Calculated properties

1. Bi1 Sb1 Sn1 Te4 (No. 166), atomically thin sheet, number of layers: 1: LDA VBM depth below vacuum 5.23 eV
2. Ag2 Co1 Cu4 Ni1 (No. 6): PET-OMat-S (machine-learned potential) average volume per atom 13.2 Å³ per atom
3. Ge1 Pt2 (No. 139): PET-OMAD-S (machine-learned potential) K_0 188 GPa
4. Se1 Te1 Zr1, atomically thin sheet: HSE06 calculated electronic band gap 0.25 eV
5. As1 Ga4 P2 Sb1 (No. 160): HSE03 calculated energy gap between occupied and unoccupied states 0.038 eV
6. Al1 As3 In4 P2 (No. 119), (100) face, d_slab = 6.3 Å: vdW-DF-cx calculated smallest direct gap 0.869 eV
7. Co4 Ni2 Rh1 (No. 160): PBE average volume per atom 11.6 Å³ per atom
8. Ge1 S1 Se1, neutral point defect v_Se in a sheet, -1% in-plane biaxial strain, 36-atom supercell, referenced to the pure elements: PBEsol formation enthalpy 0.07 eV
9. SrCaCrReO6 (F-43m): PET-OMat-S (machine-learned potential) average volume per atom 12.2 Å³ per atom
10. In3AlSb4 (Cm): SevenNet-l3i5+D3(BJ) (machine-learned potential) elastic Debye temperature θ_D 161.4 K
11. As3 Na1 Zn4 (No. 166), point defect Li_Zn (4-fold site), 25% Li-doped: PBEsol unit-cell parameter a 4.069 angstrom, mean dopant-site bond length (CN = 4) 2.535 angstrom, relative change in mean atomic volume -2.509 %
12. cubic boron monoarsenide (No. 216): PBEsol average volume per atom 13.7 Å³ per atom; vs experimental value: volume 13.63 Å³/atom (diffraction)
13. Y2O3 (yttrium sesquioxide) (No. 167), neutral point defect v_O, in the oxygen-rich limit, using a cell of 30 atoms: MACE-MPA-0+D3(BJ) (machine-learned potential) formation enthalpy 6.85 eV
14. galena (lead monosulfide) (No. 225), (001) face, d_slab = 11.8 Å: LDA CBM depth below vacuum 3.42 eV; vs experimental value: PbS (Fm-3m): electron affinity 4.6 eV (300 K)
15. thiospinel magnesium thiochromite, point defect Pd_Cr, 25% Pd-doped: r2SCAN unit-cell parameter a 10.19 angstrom, mean dopant-site bond length (CN = 6) 2.459 angstrom, relative change in mean atomic volume 0.462 %
16. GaAlAs2 (Cm), (010) surface, 8.0 Å film: HSE06@PBE VBM depth below vacuum 5.54 eV
17. reidite (zirconium(IV) silicate), (001) face, d_slab = 8.0 Å: RPBE CBM depth below vacuum 3.43 eV
18. m-hafnium(IV) oxide, point defect F_O (3-fold site), 1 in every 16 substituted: PBE unit-cell parameter a 5.190 angstrom, lattice parameter b 5.206 angstrom, length of lattice vector c 5.364 angstrom, mean dopant-site bond length (CN = 3) 2.211 angstrom, relative change in mean atomic volume 0.499 %
19. FeIn2S4 (iron diindium tetrasulfide) (No. 227): PBE calculated electronic band gap 0.00 eV; vs experimental value: FeIn2S4 (alloy, Fd-3m): band gap 1.45 eV (80 K, optical transmission)
20. GeO2 (germanium(IV) oxide) (No. 205): PBE unit-cell parameter a 4.766 angstrom
21. Hf2S2SeTe (Pm), sheet, 1 layer: r2SCAN+D3(BJ) cleavage energy 0.32 J/m²
22. PdNiGe2 (P21/m): PET-OMat-S (machine-learned potential) average volume per atom 15.2 Å³ per atom
23. C1 Mo3 N3 Ti1 (No. 156), neutral point defect v_N (site 2 of 3), vs. pure elements, 32 atoms/cell: PET-OMAD-S (machine-learned potential) formation enthalpy 2.98 eV
24. Sr2ScVO6 (I4/m): CHGNet 0.3.0 (machine-learned potential) average volume per atom 12.6 Å³ per atom
25. Ir1 S1 Sb1 (No. 31), (100) face, d_slab = 5.8 Å: PET-MAD-S 1.6 (machine-learned potential) surface energy 1.56 J/m²
26. Hf1 N4 Zr3 (No. 47), point defect C_N (site 3 of 3), 1 in every 16 substituted: r2SCAN (remark: doubtful: it includes the strain energy of another functional's geometry) substitutional energy 1.43 eV
27. Na1 Th3 (No. 221): r2SCAN (remark: doubtful) density of states N(E) averaged over approximately E_F ± 0.4 eV 1.331 states/eV per atom
28. Al4 Ni1 Zn1 (No. 97), point defect Mn_Ni, 1 in every 4 substituted: LDA (remark: doubtful: it includes the strain energy of another functional's geometry) substitutional energy 1.02 eV
29. α-molybdenum(IV) telluride: PBE calculated largest energy gap near the Fermi level 0.706 eV, calculated energy gap between occupied and unoccupied states 0.706 eV; vs experimental value: band gap 1.0 eV (2H)
30. Cd1 Hg1 Mg1 S3 (No. 156), neutral point defect v_S (next to 3 Cd and 1 Hg), 24 atoms/cell: HSE06@PBE calculated largest energy gap near the Fermi level 2.204 eV, calculated energy gap between occupied and unoccupied states 2.204 eV
31. rocksalt zirconium(IV) carbide, neutral point defect v_C, in the carbon-rich limit, using a cell of 32 atoms: PBE (remark: doubtful: it includes the strain energy of another functional's geometry) formation enthalpy 1.18 eV
32. Si5GeN8 (I-4): PBEsol average volume per atom 9.9 Å³ per atom